Calculated properties

formula; symmetry; case; experiment; method; remark; result
PbHfO2S; P4/mmm, no. 123; at 12 gigapascals; -; DFT (LDA); -; theoretical energy gap 1.06 eV
PbPtS4; P-3m1, no. 164; -; -; optB88-vdW; -; "near-Fermi-level density of states (DOS, window half-width ≈ 0.2 eV) 0.136 states/eV per atom; arithmetic mean of the Voigt and Reuss shear moduli 22.19 GPa; Hill-averaged Young's modulus 57.24 GPa; elastic constant C11 142.2 GPa; elastic constant C12 46.16 GPa; elastic constant C13 27.04 GPa"
MgTiO3; P4mm, no. 99; at 10 gigapascals; MgTiO3 (geikielite, R-3) at ambient pressure: band gap = 3.7 eV; DFT-HSE06; -; theoretical minimum vertical band gap 4.924 eV
ordered K0.75Na0.25CuMoN2; I-4m2, no. 119; at 1.5 gigapascals; -; DFT-PBE; -; volume per atom 16.1 Å3/atom
BaSc2SnO6; R32, no. 155; -; -; MACE-MPA-0+D3(BJ) (machine-learned potential); -; softest optical mode frequency at q = 0 (negative if unstable) -172.8 1/cm
CdI2-type SiS2; -; -; SiS2 (bulk chain structure of edge-sharing tetrahedra, Ibam): highest zone-centre phonon = 630 cm⁻¹ (Raman); PBE+D3(BJ); without LO-TO splitting; highest phonon wavenumber at q = 0 (without LO–TO splitting) 571 1/cm
Y4Ni3O10; I4/mmm, no. 139; -; -; DFT-r2SCAN; -; largest single-site spin moment (m_max) 1.270 μB
CoPt2RuSi4; Pm, no. 6; at 4.5 gigapascals; -; DFT-PBEsol; -; volume per atom 13.3 Å3/atom
Al2ScN3; P3m1, no. 156; uniaxially strained by +3% along [1-100]; -; PET-MAD-S 1.6 (machine-learned potential); -; volume per atom 11.9 Å3/atom
Nb3WO8; C2/m, no. 12; -0.75% equibiaxial strain in (001); -; DFT-r2SCAN; -; "maximum distance from O to its first-shell neighbors 2.092 Å; lattice strain Δd/d_0 of the (001) planes 0.900 %"
La2Si2O7; P21/m, no. 11; +0.5% equibiaxial strain in (001); -; DFT-r2SCAN; without LO-TO splitting; highest phonon wavenumber at q = 0 (without LO–TO splitting) 1020 1/cm
MoNbSi4; Amm2, no. 38; -; -; PET-MAD-S 1.6 (machine-learned potential); doubtful: it relaxed to a cell whose proportions differ from the given one's by over 8%; "arithmetic mean of the Voigt and Reuss shear moduli 87.43 GPa; Hill-averaged Young's modulus 223.6 GPa"
3R-MoSe2; R3m, no. 160; -0.75% equibiaxial strain in (0001); MoSe2 (P63/mmc): hole mass = 0.6 m_e (monolayer, 80 K, micro-ARPES); rev-vdW-DF2; -; "harmonic mean of the directional hole effective masses 1.003 m₀; strain energy 1.533 meV per atom; average of the two in-plane principal stresses (tension taken as positive) -1.564 GPa"
ScIn2GaO6; R3, no. 146; +3% equibiaxial strain in (0001); -; MACE-MPA-0 (machine-learned potential); -; "strain energy 21.37 meV per atom; average of the two in-plane principal stresses (tension taken as positive) 9.296 GPa"
LiPbAlAs2; Pmmm; -; -; PET-OMAD-S (machine-learned potential); -; formation energy -0.02 eV/atom
MoNiSi4; R-3m, no. 166; at 2.5 gigapascals; -; LAK; -; theoretical energy gap 0.00 eV